Computed values

[r2SCAN0] InBPSb in R3m: computed band gap = 1.76 eV
[SCAN] MgZn2-type HfFe2, using the TiFe2 cell parameters: computed band gap = 0.00 eV
[GW (G0W0 from PBE)] Si3C5 in P-43m, (001) plane strained biaxially by -2.25%, remaining dimensions unchanged: computed band gap = 1.99 eV
[GW (G0W0 from PBEsol)] ZrTiO4 in I-4m2, -3% uniaxial strain along [001]: computed band gap = 3.69 eV; vs lab value: unstrained ZrTiO4 (alloy, Pbcn): band gap 3.65 eV (diffuse reflectance at room temperature)
[HSE06@PBE] Al4Te2SeS in P3m1, using the Ga4Te2SeS cell parameters: computed band gap = 1.28 eV
[HSE] CuWO4 in P-1: computed band gap = 2.79 eV; vs lab value: band gap 2.3 eV (triclinic, wolframite-related, 300 K, optical absorption)
[HSE06@PBE] SiGe in Cm: computed band gap = 1.12 eV; vs lab value: Si0.5Ge0.5 (alloy, amorphous): optical gap 1.43 eV (film, hydrogenated a-Si,Ge:H, about 50 at.% Ge, magnetron sputtered, Tauc plot)
[GGA-PBE] Pt2Ni2GeSi in Cm: computed band gap = 0.00 eV
[LDA] Zr2TiSnS8 in P2/m, +1.5% uniaxial strain along [100]: computed band gap = 0.00 eV
[HSE06@PBE] Br2Cl3F3 in Cm, (001) plane strained biaxially by +2.25%, remaining dimensions unchanged: computed band gap = 3.09 eV
[PBE0@PBE] PbS, 2D form: computed band gap = 2.73 eV
[HSE06@PBE] fergusonite LaNbO4 in C2/c, (001) plane strained biaxially by -1.5%: computed band gap = 5.52 eV; vs lab value: unstrained LaNbO4 (monoclinic fergusonite, C2/c): band gap 4.35 eV (powder, UV-vis diffuse reflectance)
[r²SCAN] ordered Sc0.5Al0.5N in P3m1: computed band gap = 3.50 eV
[HSEsol] SnO2 in Fd-3m: computed band gap = 3.44 eV; vs lab value: SnO2 (P42/mnm): band gap 3.6 eV (300 K, optical)
[HSE] Ca2ZrTiO6 in I4/m: computed band gap = 4.43 eV
[HSE] WMoSe3Te, 2D form: computed band gap = 1.84 eV